Computed values

crystal; space group; theory; remark; ε(0); measured
CuMoO3F2; P21/m; r²SCAN and HSE06; -; 26; -
LaAsP4; P21/m; r2SCAN meta-GGA; -; 14; -
bradleyite (Na3Mg(CO3)(PO4)); -; r2SCAN meta-GGA; -; 6; -
gadolinium oxychloride; P4/nmm; r²SCAN and HSE06; -; 16; GdOCl (P4/nmm): static permittivity 15.3 (nanostructure, along c, gate-dielectric value)
Cs3BS3; P2_1/c; r²SCAN and r²SCAN+rVV10; -; 7; -
Gd3ONTe2; Pnma; r²SCAN and PBEsol; -; 21; -
calcium hexafluorotitanate; Fm-3m; r2SCAN meta-GGA; has imaginary modes; 6; -
Ba2MgO3; C2/c; r2SCAN meta-GGA; -; 18; -
tin(II) thiocyanate; P-1; r²SCAN and r²SCAN+rVV10; -; 15; -
KNaMnSi4O10; P-1; r²SCAN+U and HSE06; -; 6; -
CaSeO4·2H2O; C2/c; r²SCAN and r²SCAN+rVV10; -; 6; -
Sr2SnMoO6; P2_1/c; r²SCAN+U and HSE06; -; 19; -
Ca2ZrTiO6; P21/c; r2SCAN meta-GGA; -; 61; -
Gd6CoCl10; P-1; r²SCAN+rVV10 and HSE06; -; 9; -
BaMnO2Se; Cmcm; r²SCAN and HSE06; -; 10; -
BaCa3Te4; P6_3/mmc; r²SCAN and r²SCAN+rVV10; -; 11; -
CrV3O9; C2/c; r²SCAN+U and HSE06; -; 9; -
KLi2As; Pmmn; r2SCAN meta-GGA; -; 10; -
SrAgSbTe3; P2_1/m; r²SCAN and r²SCAN+rVV10; -; 46; -
Ba2ScAlS5; Cmc2_1; r²SCAN and r²SCAN+rVV10; -; 12; -
Ni(H2PO4)2·2H2O; P2_1/c; r²SCAN+U+rVV10 and HSE06; -; 5; -
HfSnO4; I4_1md; r2SCAN meta-GGA; -; 18; -
cubic hafnia; -; r2SCAN meta-GGA; -; 35; static permittivity 22 (single crystal, 298 K, stabilized with 15% yttria)
CdAl4As4S; R3m; r2SCAN meta-GGA; -; 10; -